Benchmark for VCo2Al (Fm-3m)

Lattice constant a. Measurements give 5.77 Å, 5.722 Å (Heusler) and 5.772 Å (L2_1). Calculations give 5.72 Å with r²SCAN and 5.685 Å with GGA-PBEsol.

Net moment. Experiment gives 0.487 μB/atom and 0.412 μB (saturation moment per atom, L2_1/B2, partial B2 disorder). Calculations give 0.456 μB/atom with LDA (VWN), 0.497 μB/atom with GGA-PBEsol, 0.498 μB/atom with WC, 0.5 μB/atom with SCAN+rVV10, 0.422 μB/atom with DFT-LDA, 0.5 μB/atom with r2SCAN+rVV10, 0.5 μB/atom with r²SCAN, 0.497 μB/atom with GGA-PBE, 0.499 μB/atom with AM05 and 0.498 μB/atom with BLYP.